{"compound": "cubic La₂O₃", "method": "GGA-PBEsol", "ΔHf [eV atom⁻¹]": -3.5, "lab value": "La2O3 (hexagonal, P-3m1): formation enthalpy -428.7 kcal/mol (298.15 K)"}
{"compound": "Zn2MoO4(TeO3)", "space_group": "P21", "method": "BEEF-vdW", "unit-cell parameter a [Å]": 5.227, "b [Å]": 8.815, "unit-cell parameter c [Å]": 7.448, "unit-cell angle β [deg]": 100.37}
{"compound": "chalcopyrite AgInS2", "space_group": "I-42d", "method": "r2SCAN+rVV10", "volume per atom [Å³ per atom]": 24, "lab value": "volume 24.16 Å³/atom (diffraction)"}
{"compound": "fcc Al", "method": "BLYP", "effective isotropic shear modulus μ [GPa]": 12.0, "tensile modulus (isotropic) [GPa]": 33.7, "aggregate Poisson's ratio": 0.398, "single-crystal elastic constant C11 [GPa]": 74.9, "single-crystal elastic constant C12 [GPa]": 44.7, "single-crystal elastic constant C13 [GPa]": 44.7, "lab value": "shear modulus 26 GPa (bulk), Young's modulus 69 GPa (wire), Poisson's ratio 0.345 (isotropic), C11 108.2 GPa (fcc), C12 62 GPa (fcc)"}
{"compound": "Tl₂Te₃", "space_group": "No. 9", "method": "PBE0", "volume per atom [Å³ per atom]": 37, "lab value": "volume 32.91 Å³/atom (diffraction)"}
{"compound": "marcasite-type OsP₂", "method": "HSE", "unit-cell parameter a [Å]": 5.078, "b [Å]": 5.887, "unit-cell parameter c [Å]": 2.912, "lab value": "a = 5.101, b = 5.902, c = 2.918 Å (diffraction, on the paper's own axes)"}
{"compound": "Re3B", "space_group": "Cmcm", "method": "rev-vdW-DF2", "volume per atom [Å³ per atom]": 12, "lab value": "volume 12.21 Å³/atom (diffraction)"}
{"compound": "chiolite (Al₃Na₅F₁₄)", "method": "revPBE", "volume per atom [Å³ per atom]": 13, "lab value": "volume 11.63 Å³/atom (diffraction)"}
{"compound": "Ru3Sn7", "space_group": "Im-3m", "method": "MS2", "unit-cell parameter a [Å]": 9.410, "lab value": "a = 9.35 Å (D8f)"}
{"compound": "1T-HfTe₂", "method": "optB86b-vdW", "ΔHf [eV atom⁻¹]": -0.8}
{"compound": "orthorhombic PdSe₂", "space_group": "No. 61", "method": "r²SCAN", "ΔHf [eV atom⁻¹]": -0.3}
{"compound": "SnMgSrSe₄", "space_group": "No. 43", "system": "lattice parameters and atomic positions from r2SCAN+rVV10", "method": "G0W0 and the Bethe-Salpeter equation, for the lowest exciton, which may be dark or indirect", "remark": "only a floor, since the binding energy is only a ceiling", "theoretical optical gap [eV]": 3.15, "lab value": "SnMgSrSe4 (orthorhombic): band gap 1.8 eV"}